## Y$_{4}$PtS$_{2}$ (#63)
r2SCAN, for the best-conducting or the mean polarisation results
remark: above a zero of ε1 at 2.14 eV that is too damped to count
energy of the first plasmon for the polarisation of highest conductivity or averaged over polarisations: 13.05 eV

## Er1 Ni2 P2 (I4/mmm, #139)
r2SCAN results
electrical resistivity due to phonon scattering at 300 K in the direction of highest conductivity, calculated with r²SCAN: 13.21 μΩ cm
maximum-to-minimum directional resistivity ratio from the r²SCAN functional: 1.51
electrical resistivity due to phonon scattering at 77 K, calculated with Ziman's formula and the r2SCAN functional: 2.24 μΩ cm
r2SCAN relative temperature coefficient of the electron-phonon resistivity, d(ln ρ)/dT, at 300 K: 0.381 % per K
τ$_{Drude}$ (300 K, r2SCAN): 15.7 fs
unscreened plasma frequency ω$_{p}$ from the r²SCAN functional: 4.28 eV

## Sc2O3 (Pna21)
r2SCAN results
shear modulus: 51 GPa
Young's modulus: 138 GPa
lab value: Sc2O3 (Ia-3): shear modulus 90.5 GPa (on a polycrystal); Sc2O3 (cubic, Ia-3): Young's modulus 220 GPa (293 K)

## Mn$_{15}$FeO$_{32}$(NO$_{2}$) (#1)
r2SCAN+U results
magnetic moment per atom: 0.00 μ_B/atom

## Cd$_{2}$PCl (#122)
DD-r2SCANH with spin-orbit coupling results
DD-r2SCANH minimum direct gap minus fundamental gap: 0.08 eV

## Dy4Mg2ZrGeO12 (P-1)
r2SCAN+rVV10 results
average volume per atom: 11.4 Å³ per atom

## V2O5 (P21/c)
r2SCAN+U results
shear modulus: 25 GPa
Young's modulus: 59 GPa

## La$_{3}$Pb (#221)
r2SCAN+rVV10 results
formation energy: -0.50 eV atom⁻¹

## InS (#58)
r2SCAN results
density ρ: 4.91 g/cc
E$_{hull}$ (compound itself excluded from the hull): -37 meV/atom
cohesive energy of the solid: 3.38 eV atom⁻¹
lab value: density 5.18 g/cm³

## Li3C12Te (P-3m1)
r2SCAN results
density ρ: 2.54 g/cc
E$_{hull}$ (compound itself excluded from the hull): 46 meV/atom
cohesive energy of the solid: 6.34 eV atom⁻¹
density of states at the Fermi level: 0.14 per eV per atom

## TiCo$_{4}$Be$_{3}$ (#229)
r2SCAN results
shear modulus: 117 GPa
Young's modulus: 295 GPa

## CaMg$_{5}$Ta$_{2}$O$_{2}$N$_{6}$ (#100)
TASK results
calculated VBM–CBM gap: 2.04 eV

## Zn$_{2}$AlO$_{2}$N (#36)
r2SCANh results
electronic dielectric constant: 3.91
wavenumber of the lowest optical phonon at the Γ point: 119 1/cm
highest optical phonon frequency for q → 0 including the nonanalytic term: 864 1/cm

## Cr2RuO6 (P42/mnm)
r2SCAN+U results
formation energy: -1.83 eV atom⁻¹

## Li$_{3}$CrF$_{6}$ (#33)
HSE06 results
calculated smallest direct band-gap energy E$_{g}$,dir: 6.10 eV
density ρ: 3.08 g/cc

## cubic ZrN
r2SCAN, from the optical spectrum results
Drude plasma energy ħω_p: 8.89 eV
lab value: ZrN (Fm-3m): plasma energy 7.35 eV (film, 295 K, Drude-Lorentz fit to published optical spectra)

## NaTi$_{2}$SbO$_{6}$ (#146)
r2SCAN results
formation energy: -2.63 eV atom⁻¹

## ZnAl$_{3}$GeN$_{5}$ (#4)
HISS results
calculated HISS band gap: 4.78 eV
calculated E$_{g}$^dir − E$_{g}$ (HISS): 0.00 eV

## BaIr2Si2 (P21/c), (110) surface
r2SCAN results
surface energy σ: 1.10 J/m^2

## Lu3O4Br (Cmcm), temperature: 300
r2SCAN results
lattice thermal conductivity along the most conductive direction at 300 K (BTE, r2SCAN): 8.29 W m⁻¹ K⁻¹
direction-averaged phonon thermal conductivity of the isotopically pure crystal at 300 K from the Boltzmann transport equation with r2SCAN: 6.94 W m⁻¹ K⁻¹
proportion of heat-carrying phonon scattering due to four-phonon interactions in an r2SCAN BTE calculation at 300 K: 10.3 %
phonon MFP at 50% of cumulative κ$_{L}$ at 300 K from the Boltzmann transport equation with r2SCAN: 21.1 nm
r2SCAN phonon thermal conductivity in the a direction at 300 K from Boltzmann transport theory: 8.29 W m⁻¹ K⁻¹
lattice thermal conductivity along the b axis at 300 K (BTE, r2SCAN): 4.97 W m⁻¹ K⁻¹

## MnGeO4 (P2/c)
r2SCAN results
phonon MFP at 50% of cumulative κ$_{L}$ at 300 K from the Boltzmann transport equation with r2SCAN: 97.2 nm
proportion of heat-carrying phonon scattering due to four-phonon interactions in an r2SCAN BTE calculation at 300 K: 1.8 %
phonon thermal conductivity divided by linear expansion coefficient at 300 K from r2SCAN: 5.39 MW/m

## PdZn$_{3}$ (#139)
r2SCAN results
bulk elastic modulus: 132 GPa

## VOF (#11)
r2SCAN+U+rVV10 results
formation energy: -2.83 eV atom⁻¹

## LiSnB$_{6}$ (#64)
r2SCAN+rVV10 results
shear modulus: 103 GPa
Young's modulus: 248 GPa